Simulation summary

the study of adsorption in HSE06 (starting from r²SCAN's structures) predicts that IrPd11Au4Sn10Sb6(10-10) surface in P-3m1, #164 (remark: on one of two sides that nearly tie) has an adsorption energy of S by HSE06 of -0.10 eV and an adsorption energy of H less that of S by HSE06 of -0.21 eV.
HSE06 hybrid DFT gives Ga2AlS4 in P-3m1, #164 a computed least direct gap of 2.60 eV and a computed band gap with spin-orbit coupling of 2.36 eV.
DFT (PBEsol) gives the (110) surface of MoOsB2 in Imm2 a surface energy of 3.0 J/m2.
r2SCAN meta-GGA gives Zr3S4 in Cmmm a volume of 20 Å³/atom.
Experimentally, MoO3 (Pnma) has a density of 4.696 g/cm³ (299 K). r²SCAN+U+rVV10 gives beta′-molybdenum trioxide a density of 4.69 g/cm³ and an energy above competing phases of -46 meV/atom.
Experimentally, Cu2SiS3 (Cc) has a band gap of 2.56 eV (powder). HSE06 hybrid DFT gives Cu2SiS3 in C2, #5 a computed band gap of 1.5 eV.
r2SCAN meta-GGA predicts that olivine-type CaYGaO4 has a shear modulus of 60 GPa and a Young's modulus of 156 GPa.
r2SCAN meta-GGA gives CaB3N4H in P2_1/c, #14 a mean surface energy of the equilibrium shape of 0.82 J/m², a share of the equilibrium shape on its main form of face of 28 %, a flatness of the equilibrium shape of 1.47, an elongation of the equilibrium shape of 1.36, a sphericity of the equilibrium shape of 0.80 and a formation energy of a 5 nm particle of -1.118 eV per atom.